First-principles data

hexagonal-diamond germanium (P63/mmc) by MACE-MPA-0+D3(BJ) (machine-learned potential) (remark: without LO-TO splitting) => maximum zone-center phonon frequency (no LO-TO splitting) 285 cm⁻¹; vs observed: highest zone-centre phonon = 299 cm⁻¹ (4-layer polytype, powder, Raman)
Sc3CuAl2 (P4/mmm) by HSE06 (remark: without LO-TO splitting) => maximum zone-center phonon frequency (no LO-TO splitting) 287 cm⁻¹
Cd3ZnSe4 (I-42m) by r2SCAN (remark: without LO-TO splitting) => maximum zone-center phonon frequency (no LO-TO splitting) 202 cm⁻¹
KCsO (P4/nmm) by SevenNet-l3i5 (machine-learned potential) (remark: without LO-TO splitting) => maximum zone-center phonon frequency (no LO-TO splitting) 325 cm⁻¹
Al4Pt2GaSi (P-6m2) by PET-OMAD-S (machine-learned potential) (remark: without LO-TO splitting) => maximum zone-center phonon frequency (no LO-TO splitting) 399 cm⁻¹
Co2AuSn2 (P3m1), under 3 GPa by HSE06 (remark: doubtful; without LO-TO splitting) => maximum zone-center phonon frequency (no LO-TO splitting) 224 cm⁻¹
Cs2PdS2 (Immm) by PET-OMAD-S (machine-learned potential) (remark: without LO-TO splitting) => maximum zone-center phonon frequency (no LO-TO splitting) 313 cm⁻¹
Ba2Ni3 (P-3m1) by PBEsol (remark: without LO-TO splitting) => maximum zone-center phonon frequency (no LO-TO splitting) 248 cm⁻¹
CaMgAg (I4mm) by PET-OMat-S (machine-learned potential) (remark: without LO-TO splitting) => maximum zone-center phonon frequency (no LO-TO splitting) 227 cm⁻¹
NiAu2CuSn2 (Immm), under 8 GPa by PBEsol (remark: without LO-TO splitting) => maximum zone-center phonon frequency (no LO-TO splitting) 217 cm⁻¹
Na2Pb2S3 (C2/m) by PET-OMAD-S (machine-learned potential) (remark: without LO-TO splitting) => maximum zone-center phonon frequency (no LO-TO splitting) 247 cm⁻¹
NbWHfC3 (P3m1) by rev-vdW-DF2 (remark: without LO-TO splitting) => maximum zone-center phonon frequency (no LO-TO splitting) 744 cm⁻¹